Crystal & Space group & System & measured & Theory & Remark & Result \\
\hline
CsCl-type IrY & - & (110) facet & - & r²SCAN & on (110), next to Ir and Y & r2SCAN final-state (FS) energy of CH₄ split into neighbouring adsorbates -0.51 eV \\
CaNi₃ & R3̄m, No. 166 & (0001) facet & - & r²SCAN & - & surface energy σ 1.22 J m-2 \\
LuRh & Pm-3m & (211) surface & - & r²SCAN & - & work function Φ 3.27 eV \\
Pt₂Si₂Th & P4/nmm, No. 129 & - & - & r²SCAN & - & mean atomic volume 17.9 Å3/atom \\
Cu₂GeO₃ & Cc, No. 9 & C substitutional on O & - & the study of a defect (r2SCAN, against HSE06's band edges) & - & formation energy of the defect with the Fermi level at mid-gap, under growth conditions that favour it 3.66 eV \\
delta-dinickel silicide & - & (101) facet, non-spin-polarized & Ni2Si (Pnma): work function = 4.94 eV & r²SCAN & - & work function Φ 4.96 eV \\
Ag₂GeHgS₃Te & P1, No. 1 & - & - & r2SCAN+rVV10 & - & enthalpy of formation -0.22 eV/atom \\
AsCsMn & P4/nmm, No. 129 & - & ordered moment = 4.07 μB (powder, for Mn, 10 K, neutron diffraction) & r2SCAN+rVV10 & - & maximum atomic magnetic moment μ_max 4.08 Bohr magnetons; magnetisation μ0M 0.00 T; FM stabilisation energy against the most favourable competing order -340 meV per magnetic atom \\